DFT results

## MgScTi4Ni6 (space group I4/mmm)
revTPSS results
density of states within about 0.4 eV of the Fermi level: 1.015 states/eV per atom

## AgAuGa2Se4 (space group Fmm2)
DFT-r2SCAN results
calculated band gap: 0.00 eV

## SnC2O4 (space group C2/c)
HSE06+BSE results
binding energy of the lowest direct exciton: 1.545 eV
energy of the lowest bright exciton: 2.899 eV

## Hf3NbCN3 (space group Amm2), (001) in-plane biaxial strain of -0.5%
PET-OMAD-S (machine-learned potential) results
volume: 11.3 Å³ per atom

## LuScTa2O8 (space group P2)
DFT-PBEsol results
volume: 12.0 Å³ per atom

## AgAl3Bi2Se2 (space group P-4m2), at p = 3 GPa
PET-OMat-S (machine-learned potential) results
volume: 27.6 Å³ per atom

## AuNiIn2 (space group P3m1)
PET-OMat-S (machine-learned potential) results
volume: 20.1 Å³ per atom

## InSbSeTe2 (space group R-3m), R-3m order with 0% unlike pairs
r2SCAN+D3(BJ) results
density: 6.332 g/cm³
mean distance to the nearest neighbour: 2.930 Å
lattice constant a: 4.172 Å
lattice constant c: 59.57 Å

## Tl4IrS4 (space group C2/m)
DFT-r2SCAN results
formation energy: -0.32 eV per atom

## SrLaCu2In12 (space group I4/mmm)
DFT-PBEsol results
density of states within about 0.4 eV of the Fermi level: 0.341 states/eV per atom

## NbNi4Al (space group F-43m)
PET-OMat-S (machine-learned potential) results
bulk modulus: 197 GPa

## Ti3Ru2Cu (space group P-3m1)
DFT (LDA) results
density of states within about 0.2 eV of the Fermi level: 0.598 states/eV per atom

## A15 Nb3Si (space group Pm-3n), (001) in-plane biaxial strain of -0.75%
DFT-PBEsol results
calculated band gap: 0.00 eV
measured: unstrained Nb3Si (Pm-3n): band gap 0 eV (a metal, no gap)

## ordered TaW0.8Mo0.2 (space group P4/mmm), +3% [110] uniaxial strain
DFT-HSE06 results
calculated band gap: 0.00 eV

## ordered Hf0.75Ti0.25P (space group P-6m2)
MACE-MPA-0 (machine-learned potential) results
formation energy: -1.25 eV per atom

## C6H12AgN2O8 (space group P-1)
r2SCAN+D3(BJ) results
density of states within about 0.4 eV of the Fermi level: 0.097 states/eV per atom
shear modulus (Hill average): 7.23 GPa
Young's modulus (Hill average): 19.11 GPa
Poisson's ratio (Hill average): 0.322